- fcc La (Fm-3m): PBE density 6.26 g/cc, energy above the convex hull of competing phases 6 meV atom⁻¹, atomization energy per atom 4.23 eV/atom, Fermi-level density of states 2.15 per eV per atom; vs experiment: density 6.17 g/cm³ (β (cubic)); La (hexagonal, P63/mmc): cohesive energy 4.47 eV per atom
- In1 Lu3 Se6 (R-3): PBEsol density 7.09 g/cc
- Cd1 O4 Sb2 (C2/m): r2SCAN volume per atom 16.6 Å^3/atom
- Gd1 Na1 O4 Sr2 (Cmmm): r2SCAN volume per atom 16.0 Å^3/atom
- Al2O3: the α-Al2O3(0001) surface with 1 F, 1 O and 1 H added, structure 2c3b5c: PBEsol energy relative to the initial configuration -0.53 eV
- Ni5Sb2 (C2/m): r2SCAN net spin moment 0.00 μ_B/atom
- half-Heusler LaPtBi: r2SCAN+rVV10 net spin moment 0.00 μ_B/atom
- Ba1 Ni1 O5 Y2 (P4/mbm): HSE06 calculated band gap 4.42 eV; vs experiment: Ba1 Ni1 O5 Y2 (Immm): band gap 2.3 eV (photoemission and inverse photoemission)
- Tl2BrF (R-3m): HSE06 calculated band gap 2.04 eV
- (11-20) In3 Pt2 surface (P-3m1): PBE WF 4.45 eV
- K1 Li2 Sb1 (P63/mmc): r2SCAN net spin moment 0.00 μ_B/atom
- In1 N4 Y3 Zr1 (P4/nmm): r2SCAN volume per atom 15.7 Å^3/atom
- Hf1 Os2 Sc1 (Fm-3m): r2SCAN formation enthalpy -0.61 eV/atom
- SnSe grown at 700 °C (anion share 1) with K at a doping level of 10^18.5 cm⁻³: r2SCAN log10 of the hole concentration in cm⁻³ 20.40, log10 of the compensating charge density in cm⁻³ 15.6, thermodynamic supersaturation -0.161 eV
- 1T-VS2 (P-3m1): PBE formation enthalpy -0.87 eV/atom
- Co2 Fe1 Ni3 P3 (Amm2): r2SCAN volume per atom 10.7 Å^3/atom
- Ni2 Rh1 Zn2 (Cmmm): r2SCAN volume per atom 12.2 Å^3/atom
- Pt1 Th1 Zn1 (Pnma): r2SCAN net spin moment 0.00 μ_B/atom
- YNi2Ir3 (P6/mmm), (10-10) surface, no spin: r2SCAN specific surface energy 2.37 J m-2
- Br1 La1 O1 (P4/nmm): r2SCAN ion-clamped dielectric constant (r²SCAN) 4.30
- Ga2ZrTeO8 (P2): r2SCAN net spin moment 0.00 μ_B/atom
- O6 Rb1 Ta1 W1 (Imma): r2SCAN formation enthalpy -2.69 eV/atom
- K3B6O10Br (R3m): r2SCAN net spin moment 0.00 μ_B/atom
- (0001) Au2 Ge5 Se2 Te6 surface (P-3m1): r2SCAN specific surface energy 0.05 J m-2
- K1 Ni5 S2 Tl1 (P4/mmm): PBE volume per atom 16.2 Å^3/atom
- Y3Si5/Si interface at a doping concentration of 3 × 10²⁰ cm⁻³: PBEsol W_sep 2.84 J m-2, depth of the Fermi level E_F inside the slab's energy bands 0.00 eV
- double perovskite Ca2LuNbO6: r2SCAN volume per atom 12.8 Å^3/atom
- (10-11) Ba1 Cd2 P2 surface (P-3m1): r2SCAN+rVV10 specific surface energy 0.57 J m-2
- C impurity in Al10Ga26N36: HSE06 level and multiphonon plus radiative capture, with detailed balance DLTS signal peak temperature T_p 514 K
- NbSiP (P4/nmm): r2SCAN density 5.54 g/cc, energy above the convex hull of competing phases 16 meV atom⁻¹, atomization energy per atom 5.55 eV/atom, Fermi-level density of states 0.23 per eV per atom
- (001) Au3 Sc2 surface (I4/mmm): r2SCAN WF 4.66 eV
- La2 Se5 Zr1 (Pnma): r2SCAN density 6.28 g/cc, energy above the convex hull of competing phases -22 meV atom⁻¹, atomization energy per atom 5.35 eV/atom